[PBEsol] Al₇Ge₂Si₇ (P3m1, no. 156): formation energy = 0.29 eV/atom
[PBEsol] N₈Pb₃Si₃ (R3, no. 146) (remark: doubtful: the gap is so narrow that the bands may be inverted): mean electron effective mass = 0.13 m_e
[r2SCAN] CN₃V₄ (P3m1, no. 156): lattice constant a = 3.040 Å, lattice constant c = 10.80 Å, density = 4.950 g/cm³, mean distance to the nearest neighbour = 1.884 Å, shortest distance from C to its first shell of neighbours = 1.906 Å, longest distance from C to its first shell of neighbours = 1.931 Å
[HSEsol] Mo₂SSe₃ (P6̄m2, no. 187): theoretical band gap = 0.82 eV
[PBEsol] BGa₂InN₄ (Cm, no. 8): density = 6.162 g/cm³, mean distance to the nearest neighbour = 1.774 Å, lattice constant a = 11.46 Å, lattice constant b = 3.106 Å, lattice constant c = 5.415 Å, β of the conventional cell = 116.1 °
[TASK] GaInSe₂ (I4/mcm, no. 140), ε_[100] = +2.4%, uniaxial: theoretical smallest direct gap = 0.605 eV
[PBE+U] GeNiO₄Zn (Pnma, no. 62): largest spin moment on one atom = 1.800 μB
[PBE] Pt2AgNiSi4 (Pm): formation energy = -0.36 eV/atom
[MEAM (force field)] CoFeMn₂ (Immm, no. 71), +2.4% biaxial strain parallel to (001): energy relative to the unstrained cell = 11.94 meV/atom, mean in-plane stress, positive in tension = 6.413 GPa
[LDA] VCl2 (C2/m), -3% biaxial strain in the (001) plane (remark: doubtful): mean electron effective mass = 1.50 m_e
[revTPSS] Pd: bulk modulus = 208 GPa; vs experimental value: bulk modulus = 181 GPa (fcc, 298 K)
[SevenNet-l3i5 (machine-learned potential)] rock-salt BaS, +1.5% biaxial strain parallel to (001): volume = 34.4 Å³/atom; vs experimental value: unstrained BaS (Fm-3m): volume = 32.58 Å³/atom (diffraction)
[PBEsol] Al₂NiRu (P4/mmm, no. 123): formation energy = -0.70 eV/atom
[LDA] HfSe₂ (P6₃/mmc, no. 194), at p = 2 GPa: theoretical band gap = 0.00 eV; vs experimental value: HfSe2 (CdI2-type layered hexagonal, P-3m1) at ambient pressure: band gap = 1.22 eV (single crystal, 300 K, optical absorption)
[revPBE] AlN₂Sc (R3̄m, no. 166): volume = 10.1 Å³/atom
[HSE06@PBE] BiCa₄OSb (I4mm, no. 107): theoretical smallest direct gap = 2.030 eV
[LAK] CaO₆PbSn₂ (Amm2, no. 38): mean electron effective mass = 0.29 m_e
[PBE] HfN₄Nb₂Ta (P3m1, no. 156), P3m1 ordered phase, 10% dissimilar pairs: volume = 11.0 Å³/atom
[r2SCAN] CdMg (Pm3̄m, no. 221) (remark: doubtful): mean Fermi velocity = 12.86 10⁵ m/s
[PBE] O₄ScTa (P2₁/c, no. 14), -2.4% biaxial strain parallel to (001) (remark: doubtful): mean electron effective mass = 1.59 m_e
[PBE] O₆Pb₂SnZr (Pmm2, no. 25): hole mass (harmonic mean over directions) = 0.688 m_e
[PET-OMat-S (machine-learned potential)] PbSnNSb (P3m1): volume = 24.4 Å³/atom
[PET-MAD-S 1.6 (machine-learned potential)] HfNSiZr (R3m, no. 160): volume = 15.3 Å³/atom
[MACE-MPA-0+D3(BJ) (machine-learned potential)] HgZn3S2Se2 (Amm2), +2% biaxial strain in the (010) plane: volume = 23.2 Å³/atom
[SevenNet-l3i5 (machine-learned potential)] AuFe₂Ga (Fm3̄m, no. 225): elastic constant C11 = 125.9 GPa, elastic constant C12 = 165.3 GPa, elastic constant C44 = 22.79 GPa
[PBE+D3(BJ)] Bi₄S₃Te₃ (Cm, no. 8), +0.8% biaxial strain parallel to (100): lattice constant a = 19.23 Å, lattice constant b = 4.228 Å, lattice constant c = 7.306 Å, density = 7.411 g/cm³, mean distance to the nearest neighbour = 2.931 Å, shortest distance from Bi to its first shell of neighbours = 2.765 Å
[BLYP] Ge₃SrZn₆Zr (P6̄, no. 174): density of states within about 0.4 eV of the Fermi level = 0.301 states/eV per atom
[PET-OMat-S (machine-learned potential)] AsGaIn₂Sb₂ (Pmn2₁, no. 31): elastic Debye temperature = 216.7 K
[rSCAN] R8 Ge (R3̄, no. 148): density of states within about 0.2 eV of the Fermi level = 0.085 states/eV per atom
[PBEsol] C₂SiSn (P4̄m2, no. 115), +0.5% biaxial strain parallel to (100): volume = 13.0 Å³/atom
[r2SCAN+SOC] TaNb3N4 (R-3m) (remark: doubtful: it includes the strain energy of another functional's geometry): formation energy = -1.08 eV/atom
[PBE] CdSeSnTe (P3m1, no. 156), fixed CdZnSeTe cell (remark: without LO-TO splitting): highest zone-center phonon frequency = 211 cm-1